Calculated properties

compound; symmetry; theory; remark; result; experiment
CuInSiSe4; No. 82; r2SCAN+rVV10 and r2SCAN; -; "Raman shift Δν̃ of the most intense peak 179 cm⁻¹; percentage share of the strongest Raman line in the spectrum's area 52; Raman efficiency (strongest line) 7300 ×10⁻⁹ per cm per sr; sum of the scattering efficiencies of all Raman lines 14000 ×10⁻⁹ per cm per sr; mean optical dielectric constant 7.55"; -
A-type lutetium oxide; No. 164; DFT (r2SCAN); without LO-TO splitting; highest Γ-point phonon frequency 537 cm⁻¹; Lu2O3 (Ia-3): highest zone-centre phonon 612 cm⁻¹ (Raman)